At the revTPSS level, LaKAs in Imm2, no. 44 shows a density of states within about 0.2 eV of the Fermi level of 0.602 states/eV per atom.
Experiment gives Te (P3121) a volume of 33.99 Å³/atom (diffraction). At the HISS level, tellurium (Te) in Pm-3m, no. 221 shows a volume of 31.3 Å³ per atom.
At the r2SCAN level, Sr4Li3AgTe4F4 in I-42m (-2% uniaxial strain along [110]) (remark: doubtful) shows a hole mass (harmonic mean over directions) of 0.582 m_e.
According to LDA, Ga2Na2SeTe3 in Fmm2, no. 42 has a computed band gap of 0.29 eV.
According to r2SCAN, In2Ag2Au7 in C2/m, no. 12 (+1% strain applied along the [001] axis) (remark: doubtful) has a lattice constant a of 9.045 Å, a lattice constant b of 9.825 Å, a lattice constant c of 5.399 Å, a shortest distance from Au to its first shell of neighbours of 2.742 Å and a longest distance from Au to its first shell of neighbours of 3.402 Å.
At the LAK level, NiPtTi2Si2 in R3m, no. 160 (-1.2% strain applied along the [11-20] axis) shows a volume of 15.8 Å³ per atom.
At the PBEsol+DMFT level, SrNbS3 in Pm-3m shows a largest lasting moment of a d shell in the paramagnet of 0.128 μB, a largest instantaneous moment of a d shell of 1.707 μB and a mass enhancement of the quasiparticles of 1.124.
At the HSE06+D3 level, LaFCl2 in P63/mmc (-0.8% biaxial strain in the (0001) plane) shows a lattice constant a of 4.125 Å, a lattice constant c of 13.17 Å, a density of 3.915 g/cm³, a mean distance to the nearest neighbour of 2.679 Å, a shortest distance from Cl to its first shell of neighbours of 2.976 Å and a longest distance from Cl to its first shell of neighbours of 2.976 Å.
According to PBEsol, Ga2In3Sc2N7 in I4mm, no. 107 has a computed band gap of 0.00 eV.
According to PET-MAD-S 1.6 (machine-learned potential), SnAlAu2Ba in P4/nmm, no. 129 (under 0.5 GPa pressure) has a volume of 24.4 Å³ per atom.
At the HSE06+D3 level, C24H20Si in P-42_1c, no. 114 ((110) biaxial strain, ε = -1%) (remark: doubtful: the cell may not be fully relaxed) shows a computed smallest direct gap of 5.168 eV.
At the PBEsol level, NaLi2Rh3S6 in R-3 shows a volume of 16.2 Å³ per atom.
According to rVV10, C4H9NO4Te in Pc has a mean electron mass of 1.34 electron masses.
At the LDA level, PdIn2Br4Cl2 in I4/mmm (-1.5% uniaxial strain along [001], other dimensions held) shows an energy relative to the unstrained cell of 0.729 meV/atom and a uniaxial stress, positive in tension of -0.553 GPa.
At the HSE06 level, Zn2HgMgTeSe3 in Cc, no. 9 shows a computed band gap of 1.64 eV.
At the r2SCAN level, ZnCd3S4 in R-3m, no. 166 (under 4 GPa pressure) shows a change in volume of -4.127 %.
At the RPA@r2SCAN level, MgIn2SiN4 in I-42m shows an energy of formation of -0.62 eV per atom.
According to r2SCAN, CuGdO2 in R-3m, no. 166 has an elastic constant C33 of 262.9 GPa, an elastic constant C44 of 10.63 GPa, a largest spin moment on one atom of 6.741 μB and a Poisson's ratio (Hill average) of 0.387.
At the PBEsol level, SmInTeSe in R3m shows a lattice constant a of 4.315 Å, a lattice constant c of 22.30 Å, a density of 6.533 g/cm³ and a mean distance to the nearest neighbour of 3.047 Å.
According to r2SCAN+D3(BJ), Lu2Br5 in P2_1/m, no. 11 (-1.5% strain applied along the [010] axis) has an energy relative to the unstrained cell of 1.286 meV/atom and a uniaxial stress, positive in tension of -1.017 GPa.
As measured, ScP (Fm-3m) has a volume of 18.74 Å³/atom (diffraction). At the AM05 level, rocksalt scandium monophosphide in Fm-3m, no. 225 shows a volume of 18.1 Å³ per atom.
At the HSE06 level, Ca2Cu2Zn in Immm (on the lattice of Ca2Ru2Zn) shows a density of states within about 0.2 eV of the Fermi level of 0.476 states/eV per atom.
According to PBEsol, indium orthoarsenate (InAsO4) in C222_1, no. 20 (remark: doubtful: it relaxed to a cell whose proportions differ from the given one's by over 8%) has a lowest optical phonon at the zone centre (negative if imaginary) of 50.88 cm⁻¹, a mean electronic relative permittivity of 3.479 and a long-wavelength refractive index (mean over directions) of 1.865.
According to mTASK, La2FeAlO6 in P4/mmm has a largest spin moment on one atom of 4.278 μB.